DFT results

Crystal  Space group  Functional  Average volume per atom [Å3/atom]  measured
LiBr  F-43m  PBE  25.6  LiBr (Fm-3m): volume 20.81 Å³/atom (diffraction)
KMnAuCl6  I-4, no. 82  r²SCAN+U  28.6  -
CsKSe  P4/nmm, no. 129  HSE06  43.8  -
CsCaAs  P4/nmm, no. 129  r²SCAN  37.2  -